Within DFT-PBEsol, a 2D slab of ZrSnSe₄ (biaxially strained in plane by +1%) is found to have a mean distance to the closest neighbouring atom of 2.689 Å, a vertical distance between the top and bottom atoms of 3.166 Å, a shortest Se nearest-neighbour distance of 2.677 Å and a first-shell Se bond distance (max.) of 2.787 Å.

Within DFT-r2SCAN, cubic BaTiO3 (Pm-3m) is found to have a V/N of 12.8 Å³/atom. Experiment gives it a volume of 13.14 Å³/atom (298 K, diffraction).

Within DFT-PBE, orthorhombic CaCo₂CO (Fmmm, #69) is found to have a calculated band-gap energy of 0.00 eV.

Within GW (G0W0@PBE), orthorhombic CdMgF₄ (Cmmm, #65) is found to have a calculated lowest direct bandgap of 7.870 eV.

Within DFT-PBE, C15 Be₂Ta (remark: without LO-TO splitting) is found to have a highest Γ-point phonon frequency of 631 cm⁻¹.

Within DFT-PBEsol, rhombohedral MgInAlO₄ (R3m, #160) (+2% uniaxial deformation along [11̄00]) is found to have a lattice parameter a of 3.328 Å, a cell parameter along the c axis of 25.03 Å, a volumetric mass density of 4.843 g/cm^3, a mean distance to the closest neighbouring atom of 1.943 Å, a shortest O nearest-neighbour distance of 1.852 Å and a first-shell O bond distance (max.) of 2.199 Å.

Within DFT-PBEsol, a sheet of WSeTe (-1% biaxial strain in its plane) (remark: doubtful) is found to have an ionisation energy of 5.31 eV.

Within DFT-r2SCAN, tetragonal K₂ZrMoO₆ (P4/mmm, #123) is found to have an E_form of -2.60 eV atom⁻¹.

Within DFT-PBE, tetragonal Ge₂HfZrO₆ (P4/mmm, #123) is found to have a V/N of 13.9 Å³/atom.

Within DFT-r2SCAN, tetragonal LiCaSb (P4/nmm, #129) (remark: doubtful) is found to have an electron effective mass of 0.22 mₑ.

rhombohedral LuAlO₃ (R32, #155) was studied in optB86b-vdW, where its direction-averaged hole mass mh (harmonic mean) equals 1.636 mₑ.

Within RPBE+D3, tetragonal Na₂Zn₂CSe (P4mm, #99) (+2.4% [001] uniaxial strain, lateral dimensions fixed) is found to have an electron effective mass of 0.12 mₑ.

Within DFT-PBEsol, rhombohedral Pb₆ZnSe₇ (R3̄m, #166) (+3.6% [0001] uniaxial strain, lateral dimensions fixed) is found to have a calculated band-gap energy of 0.00 eV.

Ba3CuVO6 (C2/c) was studied in PBE+U, where its E_form equals -2.57 eV atom⁻¹.

rhombohedral InSe (R3m, #160) ((0001) in-plane biaxial strain of +0.75%) was studied in PBE+D3(BJ), where its ΔE vs. the undeformed cell equals 0.551 meV/atom and its avg. in-plane stress (+ = tension) equals 0.557 GPa.

A 2D slab of VTe₂ was studied in DFT-PBE, where its E_form equals -0.31 eV atom⁻¹.